Simulation summary

vdW-DF-C09 run on monoclinic MoTlOCl₄ (space group No. 5) finished: largest spin moment on one atom = 0.734 μB
SCAN+rVV10 run on CoTiO3 (space group R-3) finished: largest spin moment on one atom = 2.662 μB; vs measured: ordered moment = 3.08 μB (for Co, at 1.5 K, by neutron diffraction, on a powder)
HSE06+SOC run on trigonal Gd₃Te₂Se (space group No. 164) (remark: not the ground state) finished: largest spin moment on one atom = 6.942 μB, largest orbital moment on one atom, in size = 0.005 μB
DFT-HSE06 run on LuNiF6 (space group R-3), on the lattice of LuRhF6 finished: largest spin moment on one atom = 0.888 μB
r2SCAN+SOC run on rhombohedral CsNa₂CeCl₆ (space group No. 146) finished: largest spin moment on one atom = 0.985 μB, largest orbital moment on one atom, in size = 0.199 μB
vdW-DF2 run on tetragonal UNI (space group No. 129) finished: largest spin moment on one atom = 1.988 μB
LDA+U run on monoclinic VB₂F₈ (space group No. 12) finished: largest spin moment on one atom = 2.646 μB
DFT-HSE06 run on Li2ReCl6 (space group R-3) finished: largest spin moment on one atom = 2.141 μB